Zr3Ti3Sn2Si (No. 189), antimony at the tin position, 16.7% Sb-doped | vdW-DF3-opt1 | density of states within about 0.4 eV of the Fermi level 0.617 states/eV per atom
SrMg2Ag4, (100)-oriented film, approximately 11 Å thick, indexed in the ordered unit cell, with Au on the outermost Ag sites | PBEsol | work function 4.27 eV
BiAsSe3 (No. 160), two-dimensional crystal, 3-layer | r2SCAN+rVV10 | mean distance to the nearest neighbour 2.761 Å | height between the outermost atoms 25.84 Å | mean spacing of the layers 9.556 Å
W3IrPtAl3 (No. 143) | r2SCAN+SOC (remark: doubtful: it includes the strain energy of another functional's geometry) | formation energy -0.13 eV/atom
CaLaS2 (No. 123), (110) facet, film thickness 17.2 Å | r²SCAN | mean distance to the nearest neighbour 2.850 Å | distance between the film's outermost nuclei 14.76 Å | shortest distance between two atoms 2.770 Å
Hf4AlP (No. 124), (101) facet, film thickness 8.2 Å | r2SCAN+SOC | density of states within about 0.2 eV of the Fermi level 0.729 states/eV per atom
CaPdNiP2, (100)-oriented film, ≈8-Å-thick layer | HISS+SOC | computed band gap 0.00 eV
Fe4Co3 (No. 166), (10-11) facet, film thickness 10.1 Å | MACE-MPA-0 (machine-learned potential) | surface energy 2.78 J/m2
BaPbZr2O6 (Fm-3m) | GW (G0W0 from HSE06) | computed band gap 3.99 eV
Sr2Sc2Bi2S (No. 139), (100) facet, film thickness 9.7 Å | r²SCAN | surface energy 0.64 J/m2
HfSnO4 (No. 47), lanthanum at the hafnium position (site 2 of 2), 1/4 substitution | r²SCAN (remark: doubtful) | substitution energy 4.68 eV
titanium dioxide-II, silver at the titanium position, 12.5% Ag-doped | WC (remark: doubtful: the moment doesn't fit the electron count, so bands are partly filled on this k-mesh) | net spin moment of the cell 0.723 μB | largest spin moment on one atom 0.220 μB
HfZrBi (No. 107), (110) facet, film thickness 10.6 Å | TM (remark: doubtful: it includes the strain energy of another functional's geometry) | surface energy 1.51 J/m2
Hf2TiIrO8 (Cmm2), (010) surface, 10.1 Å film | r²SCAN | mean distance to the nearest neighbour 1.946 Å | distance between the film's outermost nuclei 9.359 Å | shortest distance between two atoms 1.806 Å
SrCa3Cu4 (No. 156), (11-20) facet, film thickness 6.2 Å | PBEsol | surface energy 0.81 J/m2
Pb5CdSe3Te3 (No. 25), neutral tellurium antisite on the lead site (site 1 of 5), 24 atoms per supercell, pure elements as reference | vdW-DF-cx (remark: doubtful: it includes the strain energy of another functional's geometry) | formation energy 2.13 eV
Y5Sn3 (No. 140), (100) facet, film thickness 11.9 Å | PBEsol | work function 3.52 eV
Ta7Mo (I4/mmm) | r2SCAN+rVV10 | density of states within about 0.2 eV of the Fermi level 1.136 states/eV per atom
chromium monosilicide (No. 129) | r²SCAN | volume 11.6 Å³/atom [expt.: CrSi (P213): volume = 12.33 Å³/atom (diffraction)]
Ta2Ti (No. 194) | EAM (force field) | volume 17.6 Å³/atom
hexagonal lithium cadmium borate, neutral cadmium vacancy, 36-atom host supercell | rev-vdW-DF2 (remark: doubtful: the moment doesn't fit the electron count, so bands are partly filled on this k-mesh) | computed widest gap near the Fermi level 2.355 eV | computed gap between filled and empty levels 0.000 eV
Y4CS3 (No. 139), phosphorus at the sulfur position (site 1 of 2), 1/12 substitution | r²SCAN | substitution energy 0.98 eV
Cr2AlInSe6 (Cm) | r2SCAN+rVV10 | computed band gap 0.55 eV
Mo2VSe2Te4 (No. 156), bismuth at the selenium position (site 1 of 2), 1/8 substitution | r2SCAN+rVV10 | lattice constant a 3.518 Å | lattice constant c 20.98 Å | mean distance from the doped site to its 3 nearest neighbours 2.892 Å | change in volume per atom 1.211 %